(010)-oriented ordered GaP0.5Sb0.5 surface (Cm), film 10.2 angstroms in thickness | HSE06 | calculated direct band gap 1.506 eV
rubidium silver tantalum sulfide Rb2AgTaS4 (Fddd), (010) surface plane, film 13.5 angstroms in thickness | HSE06 | calculated direct band gap 3.001 eV
Al5NAs4 (Cm) | HSE06 | calculated direct band gap 1.333 eV
thallium copper sulfide TlCuS (P4/nmm), two-dimensional crystal, 2 layers thick | HSE06 | calculated direct band gap 1.538 eV
(110)-oriented In2SnBr2I2 surface (C2/m), film 12.4 angstroms in thickness | HSE06 | calculated direct band gap 2.472 eV
Cs-Rb-Tl-Bi compound CsRbTlBi (Imm2), (010) surface plane, film 15.7 angstroms in thickness | HISS | calculated direct band gap 0.572 eV
(110)-oriented GeTe2 surface (I-42d), film 8.2 angstroms in thickness | HSEsol+SOC | calculated direct band gap 0.467 eV
beryllium zinc telluride BeZnTe2, slab cut parallel to the (010) plane, thickness ≈ 8 Å, indexed as {11-20} in the underlying hexagonal cell, Se substituted for the outermost Te | HSE06 | calculated direct band gap 3.397 eV
(100)-oriented AgInGeO4 surface (I-4), film 10.8 angstroms in thickness | r2SCAN | calculated direct band gap 1.246 eV
RbHgF2Br (P21/m) | HSE12s | calculated direct band gap 4.056 eV
HgGa4P4Se (R3m) | HISS+SOC | calculated direct band gap 1.933 eV
(311)-oriented cubic CaF2 surface, film 9.8 angstroms in thickness | r²SCAN+rVV10 | calculated direct band gap 6.644 eV; vs measured: bulk CaF2 (Fm-3m): smallest direct gap = 12.1 eV (far-UV reflectance)
lead tin sulfide Pb4SnS5 (C2/m), (110) surface plane, film 7.8 angstroms in thickness | HISS+SOC | calculated direct band gap 1.881 eV
sodium yttrium thallium chloride NaYTl2Cl6 (R-3), (11-20) surface plane, film 11.3 angstroms in thickness | rVV10 | calculated direct band gap 3.561 eV
(110)-oriented AgAt surface (F-43m), film 7.0 angstroms in thickness | HISS | calculated direct band gap 2.656 eV
(11-20)-oriented ordered Na0.5Li0.5O surface (P63/mmc), film 6.6 angstroms in thickness | HISS | calculated direct band gap 4.650 eV